Calculated properties

crystal  symmetry  system  theory  volume [Å³/atom]  experimental value
S3F9As  Cm, #8  -  r²SCAN+D4  16.3  -
NiAlS2  Cmmm  -  DFT-r2SCAN  18.6  -
Lu4LaS5  I4/mmm, #139  ISPIN = 1  DFT-r2SCAN  20.6  -
9R-BaGeO3  -  -  DFT-r2SCAN  13.1  -
CoGdP  I4_1md, #109  -  DFT-r2SCAN  17.2  -
NiTi3Si3  C2/m, #12  -  DFT-r2SCAN  14.1  -
ZnCd3Te2Se2  C2, #5  -  DFT-r2SCAN  30.1  -
Sr2NiRhO6  R-3  -  r²SCAN+U  12.0  -
Ni5BaAs3  Cmcm, #63  -  DFT-r2SCAN  15.5  -
Ca4TiSn3O12  R3  -  DFT-HSE06  13.0  -
H12O20K3LiS4  P1, #1  -  r²SCAN+rVV10  11.3  -
BaMgTiO4  P63  -  DFT-r2SCAN  16.5  -
CClF3  Cmc2_1, #36  -  DFT-HSE06  23.4  -
Mn2MgCs2Te4  P4_2/nnm, #134  -  r²SCAN+rVV10  35.3  -
GaAgTe2  I-42d, #122  -  DFT-r2SCAN  30.7  volume = 29.51 Å³/atom (diffraction)
HfSeS  P3m1  -  DFT-PBE  27.8  -
Sn4Ni5CoZr4  P-42m, #111  -  DFT-PBEsol  16.7  -
Tl4MgI6  Im-3m  -  r²SCAN+rVV10  43.0  -
Lu4B3C4  C2/m, #12  -  DFT-r2SCAN  12.5  -
CdGeN2  R-3m  -  HSEsol  10.6  -
NiCuTl2Cl6  I4/mmm, #139  -  r²SCAN+U  23.3  -
Li5PS  P4/mmm, #123  -  r²SCAN+rVV10  14.0  -
CoFe3Lu2  R-3m, #166  -  DFT-PBE  15.3  -
Gd2N2H  Cm, #8  -  DFT-r2SCAN  13.5  -